formula; symmetry; system; method; V/N [Å3/atom]; experimental value
Ga1 In2 Se3; C2/m; -; HSE06+D3(BJ); 26; -
Hf3 Sn1; Pm-3n; -; DFT-HSE06; 22; -
Ag1 Cl6 Cu1 Na1 Sc1; R3; -; r²SCAN+rVV10; 23; -
Mg1 Se2 Sn1; P6_3mc; -; sX-LDA; 27; -
Rb4SeTe; R-3m; -; vdW-DF3-opt1; 45; -
ordered Ge0.375Si0.625; I-42m; -; SevenNet-0 (machine-learned potential); 22; -
wurtzite-kesterite CZSiS; -; -; r²SCAN+rVV10; 18; Cu2ZnSiS4 (Pmn21): volume = 18.26 Å³/atom (296 K, diffraction)
Mn3 V1; Pm-3m; -; DFT (LDA); 11; -
Zr3CN; R-3; -; DFT-HSE06; 15; -
NbTe2; R3m; -; rVV10; 28; NbTe2 (C2/m): volume = 26.20 Å³/atom (diffraction)
Co3 Mo1; Pm-3m; -; DFT (LDA); 11; Co3 Mo1 (P63/mmc): volume = 11.69 Å³/atom (diffraction)
Ga6 O12 Sr4 Te1; I-43m; -; DFT-r2SCAN; 19; -
InAlO3; P63/mmc; at 3 GPa; DFT-HSE06; 11; -
Cu1 Hf1 Ni1 Rh1; Pmmm; -; DFT (LDA); 13; -
ordered Ga0.2In0.8As0.6Sb0.4; R3m; -; DFT-r2SCAN; 30; -
ordered Na0.5Li2.5H2At; C222; -; DFT-r2SCAN; 16; -